Simulation summary

Task: estimate the PBEsol result for LaCuGe2Si (I4mm).
Answer: calculated bandgap energy 0.00 eV

Task: estimate the HSE06 result for SrY₂O₄ (Fd3̄m).
Answer: calculated bandgap energy 5.28 eV
Experiment gives SrY2O4 (Pnma) a band gap of 6.1 eV (vacuum-ultraviolet reflectance).

Task: estimate the optB88-vdW result for rutile SnO2 (P42/mnm).
Answer: calculated bandgap energy 0.49 eV
Experiment gives it a band gap of 3.6 eV (bulk).

Q: What does HSE06 give for Ta₃NbAs₂P₂ (Cm)?
A: The calculated bandgap energy is 0.00 eV.

Q: What does PBEsol give for CaC2-II (C2/c)?
A: The calculated bandgap energy is 1.71 eV.

Task: estimate the HSE06 result for Al₂B₅N₆P (R3m) (-1.5% biaxial strain in the (0001) plane).
Answer: calculated bandgap energy 0.00 eV

Q: What does DSH give for Li2SiS3 (Cmc21) (at 6 GPa)?
A: The calculated bandgap energy is 5.01 eV.

Q: What does HSE06 give for Ir7Cd (Fm-3m) (on the lattice of Ir7In)?
A: The calculated bandgap energy is 0.00 eV.